{"compound": "Cu–0.05% Nb with a grain size of 200 nm and Σ5(100) twist grain boundaries", "method": "Our DFT code (PBE) with saddles", "host diffusion activation energy Q_GB in the covered boundary [eV]": 1.19, "grain-interior solute concentration [at%]": 0.018, "E_segr [eV]": -0.620, "common logarithm of the failure time t_f in hours": 3.91}
{"compound": "Cu2NiTi3", "space_group": "P4/mmm", "method": "r2SCAN", "largest local moment [Bohr magnetons]": 0.73, "magnetic polarization J [T]": 0.47, "absolute value of the spin polarization at E_F [%]": 14, "min(E_non-FM) − E_FM [meV per magnetic atom]": 12}
{"compound": "TiN/HfO2/SiO2 (t_HfO2 = 1.9 nm, t_SiO2 = 0.7 nm, O plane with 3 N, contact plane with 4 Al)", "method": "PBEsol", "separation work [J m⁻²]": 6.79}
{"compound": "Nd2CuO4-type PdLa2O4", "method": "r2SCAN", "volume [Å³ per atom]": 14.8, "experiment": "volume 14.82 Å³/atom (diffraction)"}
{"compound": "Pd2Sr3As3", "space_group": "Cmcm", "method": "r2SCAN", "net magnetic moment μ [μB/atom]": 0.00}
{"compound": "BiLaOS2", "space_group": "P4/nmm", "method": "r2SCAN+rVV10", "crystal density [g/cm3]": 6.26, "signed distance to the hull of all other phases (positive above) [meV per atom]": -5, "cohesive energy [eV/atom]": 5.12}
{"compound": "Si: the Si(001) surface with 1 Cl, 2 F and 1 H added, structure ef3617", "method": "Our DFT code (PBEsol)", "energy change from the start [eV]": -2.77}
{"compound": "Ba2TeF2", "space_group": "I4/mmm", "method": "r2SCAN+rVV10", "volume [Å³ per atom]": 26.4}
{"compound": "KNa2AlV2O8", "space_group": "P-3m1", "method": "r2SCAN", "net magnetic moment μ [μB/atom]": 0.00}
{"compound": "Y3O4I", "space_group": "Cmcm", "method": "r2SCAN", "STH binding energy [eV]": 0.47, "position of the hole polaron level relative to the valence band edge [eV]": 1.28}
{"compound": "Pd2LuCa", "space_group": "Fm-3m", "method": "r2SCAN", "calculated E_gap [eV]": 0.00}
{"compound": "KCuNb2O6", "space_group": "C2/m", "system": "no spin", "method": "r2SCAN", "crystal density [g/cm3]": 4.25, "cohesive energy [eV/atom]": 5.90}
{"compound": "Ir3AcB2", "space_group": "Cmcm", "method": "r2SCAN", "crystal density [g/cm3]": 14.17, "cohesive energy [eV/atom]": 6.75, "DOS at the Fermi level [per eV per atom]": 0.60}
{"compound": "CsCl3", "space_group": "Pnma", "method": "r2SCAN+rVV10", "crystal density [g/cm3]": 3.04, "signed distance to the hull of all other phases (positive above) [meV per atom]": -21, "cohesive energy [eV/atom]": 2.51}
{"compound": "GaInP2 on GaAs (ε = +0%) with cation-first stacking", "method": "Our DFT code (r2SCAN)", "remark": "positive if it keeps its carrier in the second material", "valence band offset [eV]": 0.257, "conduction band offset (CBO) [eV]": 0.263}
{"compound": "ThB4", "space_group": "P4/mbm", "method": "PBE", "crystal density [g/cm3]": 8.44, "signed distance to the hull of all other phases (positive above) [meV per atom]": -143, "cohesive energy [eV/atom]": 6.88, "DOS at the Fermi level [per eV per atom]": 0.23, "experiment": "density 8.45 g/cm³ (tetragonal), cohesive energy 6.38 eV per atom (tetragonal, atomization energy from thermochemical data at 298 K)"}
{"compound": "CuInS2, doped with 10^18.5 cm⁻³ Cd, grown at 500 °C with anion share 1 and copper share 1", "method": "VASP (PBEsol)", "common logarithm of the number of holes per cubic centimeter": 20.21, "compensating charge density (log10 of the value in cm⁻³)": 16.12, "chemical potential excess over saturation [eV]": -0.219}
{"compound": "ZrCuKSe3", "space_group": "Cmcm", "method": "r2SCAN+rVV10", "volume [Å³ per atom]": 23.7}
{"compound": "Tl2CdSe2", "space_group": "P-4m2", "method": "r2SCAN+rVV10", "net magnetic moment μ [μB/atom]": 0.00}
{"compound": "ScAsTe", "space_group": "Cmcm", "method": "PBE", "net magnetic moment μ [μB/atom]": 0.00}
{"compound": "GaPt2Lu5", "space_group": "I4/mcm", "method": "r2SCAN", "enthalpy of formation [eV/atom]": -0.91}
{"compound": "surface with H2N–Si(NH)–O–Si–H dimers at a strain of −1%", "method": "VASP (PBE, half hole)", "N 1s BE shift [eV]": 0.46, "left-atom Si 2p BE shift [eV]": 1.75, "right-atom Si 2p core level shift [eV]": 1.31}
{"compound": "Na2S2O3", "space_group": "Cmc21", "method": "r2SCAN", "ion-clamped dielectric constant (r²SCAN)": 2.61}
{"compound": "AlBaSi", "space_group": "P-6m2", "method": "PBE", "net magnetic moment μ [μB/atom]": 0.00}
{"compound": "RhLa (010)", "space_group": "Cmcm", "method": "r2SCAN", "surface energy σ [J m⁻²]": 0.70}
{"compound": "Ni4Th3I", "space_group": "P-6m2", "method": "r2SCAN+rVV10", "crystal density [g/cm3]": 9.72, "signed distance to the hull of all other phases (positive above) [meV per atom]": 29, "cohesive energy [eV/atom]": 5.57, "DOS at the Fermi level [per eV per atom]": 0.68}
{"compound": "Os/Co3/Pt1/Cu2 stack under −0.8% strain", "method": "Quantum ESPRESSO (ultrasoft)", "electronic work function φ [eV]": 4.67, "cap work of separation [J m⁻²]": 4.27}
{"compound": "NiS2 (001)", "space_group": "C2/c", "system": "non-spin-polarized", "method": "r2SCAN+rVV10", "work function φ [eV]": 6.11}
{"compound": "PbLi2Cl6", "space_group": "R-3", "method": "r2SCAN+rVV10", "interlayer sliding barrier [meV Å⁻²]": 1.04, "energy barrier for interlayer sliding at the more resistant gap if two exist [meV Å⁻²]": 1.04}
{"compound": "Sn3GaNb5", "space_group": "P63/mcm", "method": "r2SCAN", "net magnetic moment μ [μB/atom]": 0.00}
{"compound": "VSbO5", "space_group": "C2/c", "system": "H interstitial defect", "method": "the study of a defect (r2SCAN+rVV10, against HSE06's band edges)", "formation energy of interstitial H⁺ with the Fermi level at the valence band maximum (H2 gas reference) [eV]": -2.81}
{"compound": "4H-SiC crystal grown in hydrogen (10^−1 bar, 1800 °C, anion share 1) with Al incorporated at 10^20.23 cm⁻³", "method": "VASP (PBEsol)", "remark": "hydrogen from H2 or its compound with the anion, whichever gives it the lower chemical potential", "common logarithm of the number of holes per cubic centimeter": 19.85, "compensating charge density (log10 of the value in cm⁻³)": 16.17, "base-10 logarithm of the equilibrium solubility in cm⁻³": 20.32, "chemical potential excess over saturation [eV]": -0.106}